First-principles data

β-manganese thiogallate was studied in DFT (r2SCAN), where its volume per atom equals 22 A^3/atom. In the lab, MnGa2S4 (C2/c) shows a volume of 20.77 Å³/atom (diffraction).
Within DFT (r2SCAN), Nb₃Mn₃ZnGeSi in P6̄ is found to have a magnetization M of 0.9 μB/atom.
The (100) surface plane of ScTi₂N in Cmmm was studied in DFT (r2SCAN), where its work function Φ equals 3.7 eV.
Within DFT (r2SCAN), the (111) surface plane of Ir₂FeGa in Fm3̄m is found to have a γ_surf of 2.3 J/m².
Within DFT (r2SCAN), MnZn₂ in I4/mmm is found to have a shear modulus of 46 GPa and a tensile modulus of 119 GPa.
SnNb₂O₅ in Pc was studied in r2SCAN+rVV10, where its calculated bandgap equals 0.0 eV.
CoThCl₆ in P4₂/mcm was studied in r2SCAN+U+rVV10, where its volume per atom equals 32 A^3/atom.
Within DFT (r2SCAN), LiSrCuO₂ in I4/mmm is found to have a calculated bandgap of 1.1 eV.